Calculated properties

Within GGA-PBEsol, tetragonal BaCa<sub>2</sub>Al (space group P4/mmm) is found to have a ΔH<sub>f</sub> of -0.06 eV/atom. cubic Sr<sub>3</sub>InO (space group Pm-3m) was studied in optB88-vdW, where its ΔH<sub>f</sub> equals -1.48 eV/atom. monoclinic Zr<sub>2</sub>TiSe<sub>3</sub>H<sub>3</sub>I<sub>3</sub> (space group Cm) was studied in rVV10, where its volume equals 20.6 Å^3/atom. Within EAM (force field), Fe7Pd (space group R-3m) is found to have a Voigt–Reuss–Hill shear modulus of 75.40 GPa, an E<sub>Hill</sub> of 198.1 GPa, an elastic stiffness coefficient c<sub>11</sub> of 301.5 GPa, an elastic stiffness coefficient c<sub>12</sub> of 125.6 GPa, an elastic stiffness coefficient c<sub>13</sub> of 103.2 GPa and an elastic stiffness coefficient c<sub>33</sub> of 324.7 GPa. Within PET-OMAD-S (machine-learned potential), hexagonal HfMoSi (space group P-62m) is found to have a lowest zone-centre optic mode frequency (negative when imaginary) of 90.47 cm-1. trigonal InAl<sub>5</sub>As<sub>3</sub>Sb<sub>3</sub> (space group P3m1) (ε<sub>biax</sub> = -1.5% in the (11-20) plane, all other strains zero) was studied in HSE, where its lowest zone-centre optic mode frequency (negative when imaginary) equals 34.23 cm-1. tetragonal MgLa<sub>2</sub>N<sub>2</sub> (space group I4/mmm) was studied in r²SCAN+D3(BJ), where its volume equals 19.2 Å^3/atom. Measurements on Mo (Im-3m) find a product of resistivity and mean free path of 7.7 10⁻¹⁶ Ω m² (film, 295 K, by Fuchs' model, Fuchs-Sondheimer fit of resistivity against thickness). Measurements on unstrained Mo (Im-3m) find a plasma energy of 7.5 eV, a plasma energy of 5.78 eV (from infrared Drude fit, optical) and a plasma energy of 7.2 eV (295 K, Drude fit). Within DFT-LDA, Mo (ε<sub>biax</sub> = +1.6% in the (111) plane, all other strains zero) is found to have a near-Fermi-level density of states (DOS, window half-width ≈ 0.2 eV) of 0.635 states/eV per atom, a mean Fermi velocity ⟨v<sub>F</sub>⟩ of 7.887 10⁵ m/s, a ħω_p (directional average) of 8.729 eV, a Drude plasma frequency for light polarized in the basal plane of 8.734 eV, an ω<sub>p</sub> ∥ c of 8.721 eV and an orientationally averaged ρλ figure of merit of 5.918 10⁻¹⁶ Ω m². Within r²SCAN, orthorhombic Cu<sub>2</sub>ZnGeTe<sub>2</sub>S<sub>2</sub> (space group Fmm2) is found to have a near-Fermi-level density of states (DOS, window half-width ≈ 0.4 eV) of 0.120 states/eV per atom, a highest zone-center phonon frequency of the computed cell of 302.4 cm-1 and a Cu<sub>2</sub>ZnGeTe<sub>4</sub>–Cu<sub>2</sub>ZnGeS<sub>4</sub> mixing energy (I-42m endmembers as reference) of 63.81 meV/atom. ScHfZnCd (space group P4mm) (on the lattice of ScHfZnIn) was studied in HISS, where its near-Fermi-level density of states (DOS, window half-width ≈ 0.2 eV) equals 0.473 states/eV per atom and its mean Fermi velocity ⟨v<sub>F</sub>⟩ equals 4.864 10⁵ m/s. Within HSE, BaSrPt2Ge6 (space group Amm2) is found to have a near-Fermi-level density of states (DOS, window half-width ≈ 0.4 eV) of 0.284 states/eV per atom, a Voigt–Reuss–Hill shear modulus of 44.30 GPa, an E<sub>Hill</sub> of 113.6 GPa, a highest zone-center phonon frequency of the computed cell of 238.2 cm-1, a Hill-averaged Poisson ratio of 0.282 and a longitudinal acoustic velocity (polycrystalline average) of 4.194 km s⁻¹. Within vdW-DF-cx, rhombohedral Sn<sub>2</sub>Ge<sub>2</sub>SSe<sub>3</sub> (space group R3m) (+0.75% [11-20] uniaxial strain) is found to have a calculated smallest direct gap of 0.334 eV. Within r²SCAN+D3(BJ), monoclinic NbPt<sub>2</sub>S<sub>3</sub>Se<sub>3</sub> (space group Cm) is found to have a volume of 20.8 Å^3/atom. Within r²SCAN+rVV10, triclinic BaSrPb<sub>2</sub>Br<sub>8</sub> (space group P-1) is found to have a density of 4.781 g/cm³, an avg. NN distance r<sub>NN</sub> of 3.051 Å, a lattice parameter a of 7.635 Å, a unit cell dimension b of 7.648 Å, a c-axis length of 9.149 Å and an average nearest-neighbor distance around Sr (CN = 6) of 3.056 Å. Within GGA-PBEsol, SrFePtP2 (space group I-4m2) (remark: without LO-TO splitting) is found to have a highest-frequency Γ mode without LO–TO splitting of 388 cm-1. Within r²SCAN+SOC, orthorhombic CaPtIn<sub>2</sub> (space group Cmcm) (remark: doubtful: it includes the strain energy of another functional's geometry) is found to have a ΔH<sub>f</sub> of -0.81 eV/atom. monoclinic BaSr<sub>3</sub>Ag<sub>4</sub>In<sub>4</sub> (space group Pm) was studied in r²SCAN, where its density equals 6.278 g/cm³, its avg. NN distance r<sub>NN</sub> equals 3.043 Å, its lattice parameter a equals 8.154 Å, its unit cell dimension b equals 5.032 Å, its c-axis length equals 8.337 Å and its conventional unit-cell parameter β equals 93.51 °. Within GGA-PBEsol, monoclinic LiSeSbS (space group Pm) (with the lattice vectors of LiSeAsS) is found to have a lowest zone-centre optic mode frequency (negative when imaginary) of 88.28 cm-1. Within r²SCAN+D3(BJ), orthorhombic GaVO<sub>4</sub> (space group Cmcm) (remark: without LO-TO splitting) is found to have a highest-frequency Γ mode without LO–TO splitting of 965 cm-1. Within GGA-PBEsol, orthorhombic HfGe<sub>2</sub> (space group Cmcm) (-0.75% (001) biaxial strain) is found to have a near-Fermi-level density of states (DOS, window half-width ≈ 0.2 eV) of 0.262 states/eV per atom, a ΔE vs. the undeformed cell of 1.216 meV/atom and a mean in-plane normal stress in the tension-positive convention of -1.549 GPa. Within r²SCAN, tetragonal Sc<sub>3</sub>OsRuAu (space group I4/mmm) is found to have a near-Fermi-level density of states (DOS, window half-width ≈ 0.4 eV) of 0.398 states/eV per atom, a highest zone-center phonon frequency of the computed cell of 324.4 cm-1 and a Sc<sub>3</sub>Ru<sub>2</sub>Au–Sc<sub>3</sub>Os<sub>2</sub>Au mixing energy (P4/mmm endmembers as reference) of -2.562 meV/atom. Within GGA-PBEsol, rhombohedral CoZnSn<sub>2</sub>O<sub>6</sub> (space group R3) is found to have a total magnetic moment per atom of 0.30 μB per atom. As measured, unstrained MgTe (F-43m) has a band gap of 3.6 eV. Within HSE, B3 MgTe (+1.2% [110] uniaxial strain) is found to have a calculated smallest direct gap of 3.215 eV. Within SCAN, cubic VIr<sub>3</sub> (space group Pm-3m) is found to have a ΔH<sub>f</sub> of -0.64 eV/atom.